Computed values

hexagonal lanthanum oxysulphide by r²SCAN+D4 -> formation energy from the elements -3.58 eV atom⁻¹ [experimental value: formation enthalpy = -1724 kJ/mol (powder, average of compiled experimental values)]
Co4Nb4NiRu [P4/mmm, no. 123] by PET-OMat-S (machine-learned potential) -> K0 188 GPa
C16H22Br6F2P2Sn [P-1, no. 2] by HSE06+D3(BJ) -> calculated lowest direct band-gap energy E_dir 2.573 eV, hole effective mass (harmonic mean over directions) 3.324 m0
CrCuGa2Ir2Zr2 [P-4m2, no. 115] by MACE-MPA-0 (machine-learned potential) (remark: without LO-TO splitting) -> highest Γ-point phonon frequency 222 cm-1
chalcopyrite CuGaTe2 [I-42d], +3% uniaxial strain along [100] by PET-OMat-S (machine-learned potential) -> energy relative to the unstrained structure 3.294 meV/atom, σ_uniaxial (tensile > 0) 1.269 GPa
Ag7Fe [I4/mmm, no. 139] by DFT-r2SCAN (remark: doubtful) -> electronic density of states near the Fermi level (within about 0.4 eV) 0.451 states/eV per atom
CGeSi [I-4m2, no. 119], (001) biaxial strain, ε = +1.5% by DFT-r2SCAN -> electronic density of states near the Fermi level (within about 0.2 eV) 0.065 states/eV per atom, energy relative to the unstrained structure 4.927 meV/atom, direction-averaged in-plane stress σip (positive for tension) 3.916 GPa
Hg3Mg3Se5Te [P3m1, no. 156] by HLE16 -> electron band mass 0.12 m0
CuFe2Ni3 [P4/mmm, no. 123] by DFT-r2SCAN -> net magnetic moment μ 1.23 Bohr magnetons per atom
Mg2PbHg4Se7 [R3m] by DFT-HSE06 -> formation energy from the elements -0.62 eV atom⁻¹
niobium gallium carbide [R-3m, no. 166] by HSE12s -> K0 179 GPa
Cl6HgNa2Sn [R3, no. 146] by DFT-PBEsol -> density ρ 3.663 g cm⁻³, average nearest-neighbor distance 2.703 angstrom, unit-cell parameter a 6.965 angstrom, lattice parameter c 18.71 angstrom, average Hg-site bond length (6 nearest neighbors) 2.684 angstrom